Calculated properties

TiHf2NbO8 [C2/m, monoclinic] by SevenNet-0 (machine-learned potential) => cell volume per atom 12.2 Å³ per atom
ordered SrCaSi0.5Ge0.5 [Pmn21, orthorhombic] by DFT-PBEsol => cell volume per atom 29.6 Å³ per atom
Ca2PbO4 [Pbam] by DFT-PBEsol => cell volume per atom 13.7 Å³ per atom; vs experiment: volume 13.73 Å³/atom (diffraction)
CdSb-type ZnSb by DFT-PBEsol => cell volume per atom 23.8 Å³ per atom; vs experiment: volume 24.41 Å³/atom (diffraction)